Ti2Au2AlIn (#115) by DFT (r2SCAN) -> calculated lowest direct bandgap 0.676 eV
KScSe2 (#127) by LAK -> calculated lowest direct bandgap 1.376 eV
Li9NS3 (#221) by hybrid DFT (HSE06) -> calculated lowest direct bandgap 3.511 eV, median photon energy hν for optical transitions 7.985 eV
LuGaH4F2 (#139) by TASK -> calculated lowest direct bandgap 5.163 eV
WS2 (#187), at 3 GPa by HSEsol -> calculated lowest direct bandgap 2.495 eV, directionally averaged hole effective mass (harmonic mean) 0.730 m_e [experiment: WS2 (P63/mmc) at ambient pressure: smallest direct gap 1.97 eV (spectroscopic ellipsometry); WS2 (single-layer 2H, P63/mmc): hole mass 0.45 m_e (monolayer, doped, 85 K, ARPES)]
BaSr2Ti3O9 (#123), +1% biaxial strain in the (100) plane, other dimensions held by DFT (r2SCAN) -> calculated lowest direct bandgap 2.475 eV
La3Cu3Bi4 (#220) by GW (G0W0 from r2SCAN) -> calculated lowest direct bandgap 0.708 eV
Ba2In2O5 (Ima2), -2% uniaxial strain along [010] by DSH -> calculated lowest direct bandgap 3.083 eV [experiment: Ba2In2O5 (Ima2): optical gap 2.94 eV (at an unstated temperature, by diffuse reflectance spectroscopy, on a polycrystal)]
Cd4HgZnTe6 (#156), +3% uniaxial strain along [0001] by WC (remark: doubtful: the gap is so narrow that the bands may be crossed or inverted) -> calculated lowest direct bandgap 0.096 eV
Mg3BN3 (P4/mmm), +1% uniaxial strain along [001] by HSE12s -> calculated lowest direct bandgap 1.726 eV
C10H12N2O4 (#2) by DD-r2SCANH -> calculated lowest direct bandgap 6.850 eV
Hf5S6Te4 (P3m1) by TASK -> calculated lowest direct bandgap 0.620 eV
Sb2Sc2Se3Te3 (R3m), -0.5% biaxial strain in the (0001) plane by HSE06+D3 -> calculated lowest direct bandgap 0.981 eV, E(ε) − E(0) 0.486 meV atom⁻¹, direction-averaged in-plane stress σip (positive for tension) -0.519 GPa
B1 TlCl, -2% biaxial strain in the (110) plane by DD-r2SCANH -> calculated lowest direct bandgap 3.472 eV [experiment: unstrained TlCl (CsCl structure, Pm-3m): smallest direct gap 3.41 eV (4.2 K, X6+ to X6-)]
CsZnCdBO3Cl2 (#146) by hybrid DFT (HSE06) -> calculated lowest direct bandgap 5.369 eV
MgSnSSe (#186) by r2SCAN+rVV10 -> calculated lowest direct bandgap 1.976 eV